Compound	Space group	Case	lab value	Method	Result
Rb2Au2Ti2PN3	Fmm2	-	-	DFT (PBEsol)	formation energy -0.42 eV/atom
Co2CuRu	Cm, no. 8	-1.5% (100) biaxial strain	-	SevenNet-0 (machine-learned potential)	cell volume per atom 11.8 Å³ per atom
YSc2AlN4	P4/mmm	-	-	DFT-LDA	calculated band gap E_g 0.00 eV
1T-TiSe2	P-3m1	at 2 GPa	-	PBE+D3(BJ)	change in cell volume -3.890 %
ordered Sn0.5Si0.5O2	Cmmm, no. 65	keeping the SnGeO4 lattice	-	DFT (PBE)	average nearest-neighbor distance 1.917 Å; Si-site bond length averaged over the 6 nearest neighbours 1.904 Å
BaO3Ti	Amm2, no. 38	-1.2% (001) biaxial strain	BaO3Ti (Amm2): a = 3.99, b = 5.669, c = 5.682 Å (diffraction, on the paper's own axes); unstrained BaO3Ti (P4mm): density 6.02 g/cm³ (300 K)	DFT (PBEsol)	length of lattice vector a 3.913 Å; unit-cell edge length b 5.616 Å; cell parameter along the c axis 5.744 Å; volumetric mass density 6.135 g/cc; average nearest-neighbor distance 2.067 Å; d_min(O–first shell) 1.867 Å
ordered Ta1.5Nb1.5VN4	P3m1, no. 156	-	-	LAK	calculated band gap E_g 0.00 eV
delafossite AgCrO2	R-3m, no. 166	-	volume 11.90 Å³/atom (diffraction)	DFT (PBEsol)	cell volume per atom 12.2 Å³ per atom
MoN2Nb	P3m1, no. 156	at a pressure of 8 GPa	-	MACE-MPA-0 (machine-learned potential)	cell volume per atom 12.0 Å³ per atom
brookite (O2Ti)	-	ε_[010] = -1.5%, uniaxial	-	rigid-ion Morse (force field)	energy relative to the unstrained structure 1.885 meV per atom; longitudinal stress in uniaxial tension (+) or compression (−) -3.713 GPa
BGaIn4Sb6	Cm, no. 8	-	-	DFT (r2SCAN)	volumetric mass density 5.671 g/cc; average nearest-neighbor distance 2.635 Å; length of lattice vector a 19.59 Å; unit-cell edge length b 4.416 Å; cell parameter along the c axis 8.828 Å; β (conventional cell) 103.1 deg
ordered Ta0.25Nb0.75P	C2, no. 5	+1.5% (001) biaxial strain	-	DFT (PBEsol)	largest Nb–ligand distance in the first coordination shell 2.565 Å; strain perpendicular to the (001) plane -0.632 %
SiGe5N8	Pm	+1.5% biaxial strain in the (010) plane	-	HSE06@PBE	calculated direct band gap 3.647 eV
AgAlCu	P3m1, no. 156	-	-	PET-OMat-S (machine-learned potential)	c44 32.94 GPa; ν_H 0.364; aggregate compressional wave velocity V_P 4.551 km/s; transverse elastic wave velocity in the polycrystal 2.104 km/s; Debye temperature from elastic wave velocities 285.3 K
ZnSnO3	R32	-	-	MACE-MPA-0 (machine-learned potential)	cell volume per atom 11.8 Å³ per atom
C2Ge2NbSi3	Amm2, no. 38	at a pressure of 10 GPa	-	DFT (PBEsol)	mean density of states in a window of roughly ±0.2 eV centred on E_F 0.316 states/eV per atom
Al2As4Ga3InP2	P1, no. 1	-	-	DFT (PBEsol)	hole conductivity effective mass (directional harmonic mean) 0.167 m₀
Co2FePt	Pmm2, no. 25	-	-	DFT (PBEsol)	mean density of states in a window of roughly ±0.2 eV centred on E_F 0.912 states/eV per atom; Fermi-surface average of v_F 2.629 10⁵ m/s; electron spin polarization in an energy window around E_F -56.73 %; maximum site-projected spin moment 2.698 μ_B
ordered InP0.75As0.25	Amm2, no. 38	-	-	GFN1-xTB (tight binding)	cell volume per atom 26.9 Å³ per atom
FeNi6Pt	Pmm2, no. 25	-1% (010) biaxial strain	-	DFT (PBEsol)	magnetic moment per atom 0.86 Bohr magnetons per atom
ordered Ta0.5Nb0.5Ru	P4/mmm, no. 123	-2.4% (001) biaxial strain	-	DFT (PBE)	length of lattice vector a 2.991 Å; cell parameter along the c axis 7.057 Å; volumetric mass density 12.52 g/cc; average nearest-neighbor distance 2.716 Å; d_min(Nb–first shell) 2.835 Å; largest Nb–ligand distance in the first coordination shell 2.991 Å
Hf3Ni2Si3	Cmcm, no. 63	+1% (001) biaxial strain	-	DFT (PBE)	mean density of states in a window of roughly ±0.4 eV centred on E_F 0.484 states/eV per atom; energy relative to the unstrained structure 2.903 meV per atom; ⟨σ_∥⟩ (tension positive) 3.197 GPa
LaNaO4Ti	I4mm, no. 107	-	-	SevenNet-l3i5 (machine-learned potential)	c44 55.85 GPa; ν_H 0.318; aggregate compressional wave velocity V_P 6.518 km/s; transverse elastic wave velocity in the polycrystal 3.364 km/s; Debye temperature from elastic wave velocities 475.1 K
Ba4HfO6	R-3c	-	-	PBE0@PBE	calculated direct band gap 5.386 eV